Calculated properties

We ran r2SCAN on SrBi2NbO6 in R3 and found that its heat of formation is -2.13 eV per atom.
When SnNiRe in P-43m is calculated with r2SCAN, the lattice constant a is 5.862 Å, the calculated density is 11.99 g/cm3, the mean nearest-neighbor separation is 2.523 Å, the minimum first-shell distance around Ni is 2.491 Å and the longest Ni bond length in the first coordination shell is 2.586 Å.
When PbY4PTe2 in Imma is calculated with LDA, the atomic volume is 26.3 Å³/atom.
We ran LDA on PtGe3Ni2Si3 in Amm2 (at 12 GPa) (remark: doubtful) and found that its electronic density of states near the Fermi level (within about 0.2 eV) is 0.368 states/eV per atom.
We ran PET-OMat-S (machine-learned potential) on ScSbS in P4/nmm (+1.5% uniaxial strain along [001]) and found that its atomic volume is 22.3 Å³/atom.
When CoYSm in Immm (-0.5% biaxial strain in the (100) plane) is calculated with PBEsol (remark: doubtful), the atomic volume is 24.2 Å³/atom.
We ran HSE06 on Al6ZnMgEu2 in C222 and found that its electronic density of states near the Fermi level (within about 0.2 eV) is 0.219 states/eV per atom, its spin polarization near the Fermi level is -0.81 % and its highest spin magnetic moment among all atomic sites is 6.985 μB.
When TiMg2PN4 in Fmm2 is calculated with MS-B86bl, the highest spin magnetic moment among all atomic sites is 0.695 μB.
We ran r²SCAN+D4 on SbCl5 in P21/c and found that its electron effective mass m* is 1.09 m0.
When BiTe in Fm-3m (+0.75% biaxial strain in the (001) plane) is calculated with PBEsol, the atomic volume is 33.0 Å³/atom. Experiment gives unstrained BiTe (Fm-3m) a volume of 33.85 Å³/atom (diffraction).
We ran v2-sregTM on Cu2CaSe2 in P-3m1 and found that its electron effective mass m* is 0.13 m0.
When AgAuSr in C2/m is calculated with PBEsol, the heat of formation is -0.50 eV per atom.
When Ir5Lu2B4 in Fmmm is calculated with r2SCAN, the calculated density is 15.16 g/cm3, the mean nearest-neighbor separation is 2.291 Å, the lattice constant a is 5.448 Å, the unit-cell parameter b is 9.585 Å, the c-axis length is 11.36 Å and the average Ir-site bond length (4 nearest neighbors) is 2.165 Å.
We ran rev-vdW-DF2 on WSCl4 in P-1 and found that its calculated minimum direct band gap is 1.663 eV.
We ran vdW-DF3-opt1 on In4Ga2AlAs7 in C2 (+1.6% biaxial strain in the (001) plane) and found that its atomic volume is 26.5 Å³/atom.
We ran PBEsol on Yb4P2O in I4/mmm and found that its atomic volume is 20.0 Å³/atom.